Simulation summary

LDA gives Ge3Si (P-6m2) (ε_[0001] = +1%, uniaxial) a lowest optical phonon at the zone centre (negative if imaginary) of 53.92 cm⁻¹.

PBE gives MgSrBr4 (P4/mmm) (remark: doubtful) a lowest optical phonon at the zone centre (negative if imaginary) of -68.60 cm⁻¹.

PET-OMAD-S (machine-learned potential) predicts that fluorite-type Ga2Au has a lowest optical phonon at the zone centre (negative if imaginary) of 140.5 cm⁻¹.

SevenNet-0 (machine-learned potential) predicts that Pb3S2Se (P-3m1) has a lowest optical phonon at the zone centre (negative if imaginary) of 32.64 cm⁻¹.

EAM (force field) gives gamma AlTi (uniaxial [100] strain of +2%, laterally clamped) a lowest optical phonon at the zone centre (negative if imaginary) of 257.9 cm⁻¹.

PBE predicts that TaP (I4_1md) (ε_[100] = -4.5%, uniaxial) has a lowest optical phonon at the zone centre (negative if imaginary) of 138.8 cm⁻¹.

PBE+D3(BJ) gives tetradymite-type Sb2SeTe2 (R-3m) (+2% biaxial strain in the (0001) plane) a lowest optical phonon at the zone centre (negative if imaginary) of 49.01 cm⁻¹.

PBE predicts that w-BN (P6_3mc) (under biaxial strain of -3% in the (0001) plane) has a lowest optical phonon at the zone centre (negative if imaginary) of 476.2 cm⁻¹ and a mean electronic relative permittivity of 4.598. In the lab, unstrained BN (phase not stated) shows an electronic permittivity of 4.5.

PBE predicts that ZrHfS4 (P-4m2) has a lowest optical phonon at the zone centre (negative if imaginary) of -66.46 cm⁻¹.

PET-OMat-S (machine-learned potential) gives Zn2Cd3MgS6 (P3m1) a lowest optical phonon at the zone centre (negative if imaginary) of 29.97 cm⁻¹.

PBEsol predicts that tetragonal rutile SnO2 (uniaxial [001] strain of +3%, laterally clamped) has a lowest optical phonon at the zone centre (negative if imaginary) of 122.8 cm⁻¹.

PET-OMat-S (machine-learned potential) gives Al2NP (P3m1) (under biaxial strain of +2.4% in the (0001) plane) a lowest optical phonon at the zone centre (negative if imaginary) of 142.5 cm⁻¹.

MACE-MPA-0+D3(BJ) (machine-learned potential) predicts that H2Sb2ZrO6 (P-3m1) has a lowest optical phonon at the zone centre (negative if imaginary) of -88.27 cm⁻¹.

PBEsol predicts that ReVNb2 (P2/m) (ε_[010] = +1%, uniaxial) has a lowest optical phonon at the zone centre (negative if imaginary) of 154.4 cm⁻¹.

r2SCAN gives TiHfPb2O6 (I4mm) a lowest optical phonon at the zone centre (negative if imaginary) of -27.30 cm⁻¹.

MACE-MPA-0 (machine-learned potential) gives PdPt3GeSi3 (Pm) a lowest optical phonon at the zone centre (negative if imaginary) of 36.29 cm⁻¹.

MACE-MPA-0 (machine-learned potential) predicts that ZB GaAs (biaxially strained by +3% in the (001) plane, cell otherwise fixed) has a lowest optical phonon at the zone centre (negative if imaginary) of 226.4 cm⁻¹.

PBEsol predicts that AlInSc2N4 (Pmmm) (pressure: 5 GPa) (remark: doubtful) has a lowest optical phonon at the zone centre (negative if imaginary) of 98.90 cm⁻¹, a mean electronic relative permittivity of 10.23 and a long-wavelength refractive index (mean over directions) of 3.199.

PBEsol predicts that NaO3I (P213) has a lowest optical phonon at the zone centre (negative if imaginary) of 68.61 cm⁻¹, a mean electronic relative permittivity of 3.565, a long-wavelength refractive index (mean over directions) of 1.888 and a birefringence (extraordinary less ordinary index) of 0.000. Experimentally, NaO3I (orthorhombic, Pnma) has a refractive index of 1.58 (at 589 nm, least principal value).

Tersoff (force field) gives GeSi2 (P-3m1) (+3.6% biaxial strain in the (0001) plane, other dimensions held) a lowest optical phonon at the zone centre (negative if imaginary) of 107.1 cm⁻¹.

RPBE predicts that Al2PSb (R3m) (pressure: 2 GPa) has a lowest optical phonon at the zone centre (negative if imaginary) of 73.30 cm⁻¹.

SevenNet-l3i5 (machine-learned potential) gives Al2Sc5N7 (C2/m) a lowest optical phonon at the zone centre (negative if imaginary) of -152.8 cm⁻¹.

PET-MAD-S 1.6+D3(BJ) (machine-learned potential) predicts that Sb2Te3 (R-3m) (under biaxial strain of +1.5% in the (0001) plane) has a lowest optical phonon at the zone centre (negative if imaginary) of 50.15 cm⁻¹.

PET-OMat-S (machine-learned potential) gives MoW (Cmmm) (under biaxial strain of +1% in the (010) plane) a lowest optical phonon at the zone centre (negative if imaginary) of 127.7 cm⁻¹.

PBE gives GaAlN2 (R-3m) a lowest optical phonon at the zone centre (negative if imaginary) of 183.6 cm⁻¹, a mean electronic relative permittivity of 6.468, a long-wavelength refractive index (mean over directions) of 2.543 and a birefringence (extraordinary less ordinary index) of 0.016. In the lab, Al0.5Ga0.5N (alloy, P63mc) shows an electronic permittivity of 4.4 (film, in the basal plane, infrared ellipsometry).

MACE-MPA-0 (machine-learned potential) gives Hf2CaSrO6 (P4/mmm) a lowest optical phonon at the zone centre (negative if imaginary) of -134.6 cm⁻¹.

r2SCAN predicts that AlIn3 (Pm-3m) has a lowest optical phonon at the zone centre (negative if imaginary) of 43.71 cm⁻¹.

PBEsol predicts that ZrN (P6_3/mmc) (under biaxial strain of -1.5% in the (11-20) plane) has a lowest optical phonon at the zone centre (negative if imaginary) of 187.7 cm⁻¹.

GFN1-xTB (tight binding) gives WZ InAs (ε_[1-100] = -2%, uniaxial) a lowest optical phonon at the zone centre (negative if imaginary) of 10.03 cm⁻¹.

MACE-MPA-0 (machine-learned potential) gives Sn2SiGeS8 (Imm2) a lowest optical phonon at the zone centre (negative if imaginary) of -263.5 cm⁻¹.

SevenNet-l3i5+D3(BJ) (machine-learned potential) gives Ge3As4 (I-43d) (under biaxial strain of +1.6% in the (001) plane) a lowest optical phonon at the zone centre (negative if imaginary) of 19.10 cm⁻¹.

PBE predicts that InLiCs2Cl6 (Fm-3m) has a lowest optical phonon at the zone centre (negative if imaginary) of 47.07 cm⁻¹ and a mean electronic relative permittivity of 3.045.